DFT results

## Hg<sub>2</sub>Cd<sub>5</sub>S<sub>4</sub>Se<sub>3</sub> (#160), lattice parameters set to Hg<sub>2</sub>Zn<sub>5</sub>S<sub>4</sub>Se<sub>3</sub> values
DFT-PBEsol results
remark: doubtful: the gap is so narrow that the bands may be crossed or inverted
computed minimum direct band gap: 0.125 eV

## BeCu<sub>2</sub>HfTe<sub>4</sub> (#82)
DFT (r2SCAN) results
V/N: 27.0 Å^3/atom

## RuFe<sub>2</sub>ZnC (#123)
WC results
V/N: 11.3 Å^3/atom

## stillwellite-type SrBPO<sub>5</sub>
DFT (LDA) results
V/N: 11.2 Å^3/atom
experiment: volume = 11.54 Å³/atom (diffraction)

## CaZnBiSb (#139), +0.5% biaxial strain parallel to (100)
DFT (r2SCAN) results
electronic DOS in a window of about ±0.2 eV centered on the Fermi energy: 0.119 states/eV per atom
energy relative to the unstrained structure: 0.291 meV per atom
mean in-plane stress σ<sub>∥</sub> (positive = tensile): 0.351 GPa

## MoRu3 (Pmm2), +2% uniaxial strain along [010], other dimensions held
PET-OMat-S (machine-learned potential) results
energy relative to the unstrained structure: 8.386 meV per atom
axial stress under uniaxial loading (tensile positive): 9.211 GPa

## Sc3TaSn2 (P-3m1)
PET-OMAD-S (machine-learned potential) results
remark: without LO-TO splitting
maximum zone-center phonon frequency (no LO-TO splitting): 263 1/cm

## V<sub>3</sub>MoC<sub>4</sub> (#123)
DFT (LDA) results
remark: doubtful: it includes the strain energy of another functional's geometry
formation enthalpy: -0.36 eV atom⁻¹

## VO<sub>2</sub> (#225), lattice parameters set to WO<sub>2</sub> values
vdW-DF2 results
magnetization M: 0.33 μB/atom

## Ru<sub>4</sub>Rh<sub>3</sub> (#139)
PET-OMat-S (machine-learned potential) results
stiffness matrix element C44: 210.5 GPa
Poisson's ratio from the Hill-averaged bulk and shear moduli: 0.246
longitudinal wave velocity of the polycrystalline aggregate: 6.377 km/s
transverse acoustic velocity v<sub>T</sub> in polycrystalline form: 3.703 km/s
Debye temperature from elastic constants: 508.8 K

## SiSb<sub>4</sub>Te<sub>7</sub> (#164)
evGW@r²SCAN results
remark: doubtful
computed energy band gap: 0.42 eV

## Zr<sub>2</sub>TiVS<sub>8</sub> (#164)
rev-vdW-DF2 results
formation enthalpy: -1.42 eV atom⁻¹

## Zr<sub>2</sub>WTi<sub>2</sub>C<sub>5</sub> (#166), external pressure of 8 GPa
DFT (r2SCAN) results
volumetric strain: -2.781 %

## In<sub>3</sub>GaSe<sub>4</sub> (#156), -0.8% uniaxial deformation along [11-20]
DFT (LDA) results
remark: doubtful: the gap is so narrow that the bands may be inverted
direction-averaged hole mass m<sub>h</sub> (harmonic mean): 0.107 m0

## Sn<sub>2</sub>PSe<sub>2</sub> (#166)
MACE-MPA-0 (machine-learned potential) results
remark: doubtful: it includes the strain energy of another functional's geometry
formation enthalpy: -0.20 eV atom⁻¹

## Fe<sub>2</sub>Ni (#71), +1% biaxial strain parallel to (010)
BEEF-vdW results
electronic DOS in a window of about ±0.2 eV centered on the Fermi energy: 0.785 states/eV per atom
average Fermi velocity: 3.217 10⁵ m/s
DOS spin polarization near E<sub>F</sub>: -62.87 %
maximum atom-resolved spin moment: 2.582 μB

## La4Ge2SSe (Cmmm), at 2 GPa
DFT (r2SCAN) results
electronic DOS in a window of about ±0.2 eV centered on the Fermi energy: 0.248 states/eV per atom

## Ru<sub>7</sub>Ge<sub>3</sub>Si (#187)
MACE-MPA-0 (machine-learned potential) results
stiffness matrix element C44: 40.98 GPa
Poisson's ratio from the Hill-averaged bulk and shear moduli: 0.428
longitudinal wave velocity of the polycrystalline aggregate: 5.334 km/s
transverse acoustic velocity v<sub>T</sub> in polycrystalline form: 1.886 km/s
Debye temperature from elastic constants: 260.5 K

## C5FeSe5 (C2/c), +2% biaxial strain in the (100) plane, other dimensions held
DFT (LDA) results
direction-averaged hole mass m<sub>h</sub> (harmonic mean): 1.210 m0

## BaAl<sub>2</sub>TiO<sub>6</sub> (#14), external pressure of 2.5 GPa
DFT (r2SCAN) results
computed energy band gap: 3.40 eV

## SnZrBr6 (C2/m)
HSE06+D3 results
a-axis length: 6.985 Å
b-axis lattice constant: 11.95 Å
cell length c: 6.917 Å
density ρ: 4.145 g/cm³
⟨d<sub>NN</sub>⟩: 2.664 Å
β angle of the conventional unit cell: 106.9 degrees

## MgCdZn<sub>2</sub>O<sub>4</sub> (#119)
MACE-MPA-0 (machine-learned potential) results
arithmetic mean of the Voigt and Reuss shear moduli: 60.06 GPa
Young's modulus (Voigt–Reuss–Hill average): 158.7 GPa
stiffness matrix element C11: 202.3 GPa
stiffness matrix element C12: 106.5 GPa
stiffness matrix element C13: 122.7 GPa
stiffness matrix element C33: 233.5 GPa

## ScAgV<sub>2</sub>O<sub>7</sub> (#5), -1.6% uniaxial deformation along [100]
DFT (r2SCAN) results
energy relative to the unstrained structure: 1.050 meV per atom
axial stress under uniaxial loading (tensile positive): -1.405 GPa

## Au<sub>7</sub>Pd<sub>2</sub>In<sub>2</sub> (#12)
DFT (r2SCAN) results
V/N: 18.8 Å^3/atom